LiH3O2 (C2/m), -1.5% biaxial strain in the (001) plane by DFT-LDA => CBM effective mass 0.53 m_0
PdTa2O6 (#136) by PET-OMat-S (machine-learned potential) => bulk modulus K 188 GPa
ordered Sn0.8Ge0.2Te (#79) by GLLB-SC => reciprocal of the direction-averaged inverse hole effective mass 0.159 m_0
Pt5S5O3 (#8) by GGA-PBEsol => V/N 17 A^3/atom
Ba2AlBiO6 (#225) by SCAN0 => calculated band-gap energy 2.4 eV
GaBN2 (#156), (0001) plane strained biaxially by -2% by SCAN => calculated minimum direct band gap 3.377 eV
plutonium dodecaboride (PuB12) (#225), uniaxially strained by +3% along [001] by DFT-LDA => calculated band-gap energy 0.0 eV
ScMn2Sn2 (#139) by r²SCAN (remark: not the ground state; doubtful) => heat of formation -0.2 eV atom⁻¹
In3Al3P4As2 (#156), +3% biaxial strain in (0001), no Poisson relaxation by MS0 => CBM effective mass 0.10 m_0
AZTS (Ag2ZnSnS4) (#3) by r²SCAN => crystallographic density Dx 4.707 g/cm^3, mean NN distance 2.374 angstrom, lattice parameter along the a axis 5.606 angstrom, lattice parameter b 11.39 angstrom, cell length c 5.839 angstrom, conventional-cell β 92.22 degrees; vs observed: Ag2ZnSnS4 (pirquitasite, I-4): density = 4.822 g/cm³ (calculated from X-ray cell, X-ray diffraction)
Sr3Sc2O6 (#139), sheared by +2.25% between the [100] and [001] axes by GW (G0W0@r2SCAN) => calculated band-gap energy 4.1 eV
bismuth oxyselenide (Bi2O2Se) (#139), sheared by +2.25% between the [001] and [100] axes by LAK => CBM effective mass 0.20 m_0; vs observed: unstrained Bi2O2Se (body-centred tetragonal, I4/mmm): electron mass = 0.14 m_e (single crystal, in the basal plane, 10 K, ARPES)
LaBi2 (#64) by SG4 (remark: doubtful: it includes the strain energy of another functional's geometry) => ΔE (vs. Cmcm phase) 39.70 meV/atom
La2BiAs (#123), external pressure of 0.5 GPa by r2SCAN+rVV10 => average DOS within approximately ±0.2 eV of the Fermi level 0.066 states/eV per atom
β-stannous selenide (#63) by AK13 => CBM effective mass 0.23 m_0
Ni2SSe (P-4m2) by SCAN => average DOS within approximately ±0.4 eV of the Fermi level 0.575 states/eV per atom
W5Ge (#65) by r²SCAN => average DOS within approximately ±0.2 eV of the Fermi level 0.677 states/eV per atom
ordered Nb0.8Ta0.2C (#87), at the lattice parameters of Hf4TaC5 by r²SCAN => mean NN distance 2.286 angstrom, average Nb-site bond length (6 nearest neighbors) 2.303 angstrom
Ba3ZrTi2O9 (#38) by evGW0@r2SCAN => calculated band-gap energy 4.0 eV
In2SiO5 (#62) by HSE => calculated band-gap energy 4.0 eV
TaNbCo4Mo2 (#115), (001) plane strained biaxially by +0.5% by r²SCAN => average DOS within approximately ±0.2 eV of the Fermi level 1.296 states/eV per atom, E_strained − E_unstrained 0.274 meV/atom, average of the two in-plane principal stresses (tension taken as positive) 0.976 GPa
BaIrRhO6 (#149) by GGA-PBEsol => V/N 15 A^3/atom
Ag5Se2Cl (#12), (001) plane strained biaxially by +1.6% by GGA-PBEsol (remark: doubtful: it relaxed to a cell whose proportions differ from the given one's by over 8%) => V/N 20 A^3/atom
Zn2Cd4Se3Te3 (#8) by PET-OMat-S (machine-learned potential) => heat of formation -0.6 eV atom⁻¹